First-principles data

1. SrPdAs (P6$_3$/mmc): r2SCAN computed E$_{gap}$ 0.00 eV
2. Ca3CuRhO6 (C2/c): r2SCAN computed E$_{gap}$ 0.20 eV
3. KNa$_2$CuO$_2$ (I4mm): r2SCAN computed E$_{gap}$ 2.01 eV
4. Rh$_3$Te$_8$ (R$\bar{3}$): r2SCAN+rVV10 computed E$_{gap}$ 0.00 eV
5. TlGaTe$_2$ (I4/mcm): r2SCAN+rVV10 computed E$_{gap}$ 0.67 eV; vs lab value: band gap 0.84 eV (thermal gap from electrical transport)
6. Na$_3$MoO$_4$Cl (P4/nmm): r2SCAN computed E$_{gap}$ 4.80 eV
7. HgAl2S4 (Fd-3m): r2SCAN computed E$_{gap}$ 1.75 eV
8. BaCaCrF7 (P2/c): r2SCAN+U computed E$_{gap}$ 4.18 eV